- Cu2SrSb2 (P4/nmm), (100)-oriented surface, 9.0 Å film: r²SCAN+D4 WF 4.08 eV
- SnNiO2Cl2 (Pmm2): rev-vdW-DF2 lattice parameter a 3.387 Å, unit cell dimension b 4.021 Å, c 7.597 Å
- Al3In3SbP5 (Cm): HSE06 (remark: doubtful: it includes the strain energy of another functional's geometry) mixing energy relative to InAlSb2 and InAlP2 in the R3m structure 9.224 meV per atom
- Ga4CoTh (Cmcm), (110)-oriented surface, 11.9 Å film: r2SCAN E_surf 1.39 J/m²
- CdZnSeTe (R3m), (11-20) surface, 8.8 Å film: HSE06@PBE theoretical min. direct gap 2.167 eV
- Ta2CN (Imm2): PET-MAD-S 1.6 (machine-learned potential) cell volume per atom 11.1 Å³/atom
- TiNiGe2 (Pmn21), (100) surface, 7.7 Å film: PBEsol WF 4.36 eV
- pyrite-type palladium diarsenide, (001)-oriented surface, 9.1 Å film: PBE WF 4.88 eV
- PdNi3 (P4/mmm), Ag substituting for Pd, 12.5% Ag: PBE (remark: doubtful: the average over energy may be far from the value at the Fermi level itself, and can even change the other way) spin polarisation in the vicinity of the Fermi level -64.10 %
- CoWP (Pnma), (100) surface, 11.6 Å film: rev-vdW-DF2 WF 5.17 eV
- B19 IrW (Pmma): PET-MAD-S 1.6 (machine-learned potential) cell volume per atom 14.9 Å³/atom; vs measured: volume 14.78 Å³/atom (diffraction)
- Al2PAs (R3m), (11-20)-oriented surface, 9.9 Å film: PBE+D3(BJ) (remark: doubtful: it includes the strain energy of another functional's geometry) E_surf 1.05 J/m²
- AlGa3Sb4 (Pm), neutral point defect Al_{Ga} (site 2 of 6), 32-atom cell, from the pure elements: PBE formation enthalpy -0.01 eV
- Pt3Ge2 (Cmcm): PBE ΔH_f -0.42 eV/atom
- Sb6SeTe8 (P1), neutral point defect V_{Sb} (site 6 of 6), 30-atom cell: PBE+D3(BJ) (remark: doubtful: the moment doesn't fit the electron count, so bands are partly filled on this k-mesh) total spin magnetic moment of the cell 0.613 μ_B, maximum atom-resolved spin moment 0.155 μ_B
- CuAgF4 (P2_1/c), (001)-oriented surface, 8.6 Å film: PBE E_surf 0.11 J/m²
- Zn2SSe (R3m): PBEsol cell volume per atom 20.7 Å³/atom
- SiGe2N4 (I-42d): PBEsol static k value 11.1
- Ta4NbN5 (P-6m2), Mo substituting for Nb, 1 in 4: PBEsol substitutional energy 1.51 eV
- sodium thioarsenate (Na3AsS4) (P-42_1c), (001)-oriented surface, 10.8 Å film: PBE theoretical electronic band gap 1.82 eV
- orthorhombic zinc monoarsenide, (100)-oriented surface, 8.6 Å film: BLYP+D3 theoretical min. direct gap 0.775 eV
- Pb4S2SeTe (Cm), point defect As_{S} (site 2 of 2), 25% As: PBE (remark: doubtful) c 7.636 Å, ΔV_atom/V_atom 0.332 %
- gallium arsenide (GaAs): GFN1-xTB (tight binding) longitudinal sound velocity v_l (polycrystalline) 4.196 km s⁻¹, transverse wave speed c_T in a polycrystalline solid 2.170 km s⁻¹, Debye characteristic temperature from elastic data 250.2 K; vs measured: longitudinal speed of sound 5.2 km/s (293 K), transverse speed of sound 3.35 km/s (300 K), Debye temperature 344 K (cubic)
- Pd2BaAs2 (P4/mmm), point defect Sb_{As}, 25% Sb: WC electronic density of states near the Fermi level (within about 0.4 eV) 0.563 states/eV per atom
- Nb2CN (Pmmn), (010)-oriented surface, 6.6 Å film: PBEsol theoretical electronic band gap 0.00 eV
- Sb4Se3Te3 (C2/m): LDA (remark: doubtful: it includes the strain energy of another functional's geometry) ΔH_f -0.17 eV/atom
- potassium bismuthate (KBiO3) (R-3c): PBE cell volume per atom 15.4 Å³/atom
- Al3Ag (Pm-3m): PBEsol electronic density of states near the Fermi level (within about 0.4 eV) 0.349 states/eV per atom, isotropically averaged Drude plasma energy 10.32 eV, ρ × λ (directional average) 6.552 10⁻¹⁶ Ω m², mixing energy relative to Al and Ag in the Fm-3m structure 22.21 meV per atom
- SiGe (Pmm2), neutral point defect V_{Si} (next to 3 Ge and 1 Si), 32-atom cell, Ge-rich: PBE formation enthalpy 2.98 eV
- sodium sulfate-V, point defect F_{O}, 1 in 16: HSE06+D3(BJ) theoretical largest eigenvalue gap in the neighborhood of the Fermi level 3.009 eV, theoretical HOMO-LUMO gap 2.814 eV, total spin magnetic moment of the cell 1 μ_B, maximum atom-resolved spin moment 0.136 μ_B
- Mn3Ni6InGa2 (P-3m1): PBE net spin moment 1.02 μB/atom
- Li2LuMg (Fm-3m), (110)-oriented surface, 12.5 Å film: WC WF 2.84 eV